{"compound": "jamesonite (Pb4FeSb6S14)", "method": "PBE+U", "remark": "it relaxed far from the starting structure", "high-frequency dielectric constant ε∞": 11.5}
{"compound": "RbTi2(PO4)3", "space_group": "R-3c", "observed": "volume = 12.97 Å³/atom (295 K, diffraction)", "method": "optB88-vdW", "V/N [Å³/atom]": 13}
{"compound": "rock-salt CaO", "space_group": "Fm-3m", "observed": "formation enthalpy = -634.9 kJ/mol (cubic, 298 K)", "method": "r2SCAN+D4", "ΔHf [eV/atom]": -3.3}
{"compound": "tetragonal Fe1 Ga3", "space_group": "P42/mnm", "observed": "a = 6.263, c = 6.555 Å (tetragonal Fe1 Ga3 type, powder, X-ray diffraction)", "method": "r²SCAN", "lattice parameter a [angstrom]": 6.185, "c [angstrom]": 6.495}
{"compound": "orthorhombic Ga1 Li1 Se2", "space_group": "Pna21", "method": "r²SCAN", "binding energy per atom relative to free atoms [eV/atom]": 3.42}
{"compound": "triclinic Au2 K2 S4 Sn1", "space_group": "P-1", "system": "on the r2SCAN+rVV10 structure", "method": "GLLB-SC", "computed smallest valence-to-conduction band separation at the same k-point [eV]": 3.51}
{"compound": "triclinic Na1 P2 S6 Yb1", "space_group": "P-1", "method": "PBE+D3", "V/N [Å³/atom]": 21}
{"compound": "kyawthuite (BiSbO4)", "method": "HSE", "remark": "the highest of several in any direction", "ωLO(q → 0) [cm-1]": 773}
{"compound": "delafossite CuInO2", "method": "B3LYP", "computed electronic band gap [eV]": 2.0}
{"compound": "monoclinic La1 O4 P1", "space_group": "P21/c", "method": "AM05", "elastic constant C33 [GPa]": 160, "elastic constant C44 [GPa]": 44.3, "elastic constant C66 [GPa]": 45.1}
{"compound": "filled skutterudite CeFe4P12", "system": "on the r2SCAN structure", "observed": "optical gap = 0.23 eV (filled skutterudite, optical)", "method": "r2SCANh", "computed smallest valence-to-conduction band separation at the same k-point [eV]": 1.20}
{"compound": "spinel CdIn2O4", "space_group": "Fd-3m", "observed": "a = 9.167 Å (spinel)", "method": "GGA-PBEsol", "lattice parameter a [angstrom]": 9.188}